crystal & space group & observed & theory & formation enthalpy [eV atom⁻¹] \\
\hline
Ho2MgGeO6 & Pca21, #29 & - & HSE06 & -2.96 \\
Be49C17N10 & R3m, #160 & - & r2SCAN & -0.54 \\
orthorhombic perovskite LaMnO3 & - & formation enthalpy = -1425 kJ/mol (298.15 K, experimental standard enthalpy) & HSE06 & -2.81 \\
Th2N2Te & P-3m1, #164 & - & r2SCAN & -2.00 \\
CaBi2O6 & P42/mnm, #136 & - & r2SCAN+rVV10 & -1.51 \\
BaSr2V2O8 & R-3m, #166 & - & r2SCAN & -3.14 \\
K5LaBi4Te10 & C2/m, #12 & - & r2SCAN+rVV10 & -0.93 \\
BiMg2O2(AsO4) & Pnma & - & r2SCAN & -2.08 \\
ZnSnP2 & P-3m1 & ZnSnP2 (I-42d): formation enthalpy = -86.6 kJ/mol, or -0.224 eV/atom & PBEsol & -0.10 \\
KNbO3 & P-1, #2 & KNbO3 (orthorhombic perovskite, Amm2): formation enthalpy = -1336 kJ/mol (powder, 298 K, oxide melt solution calorimetry with thermochemical cycle) & r2SCAN & -2.74 \\
Ba15CdPt8O24 & Pm & - & r2SCAN & -2.10 \\
CuAl3O6 & R3, #146 & - & r2SCAN & -2.60 \\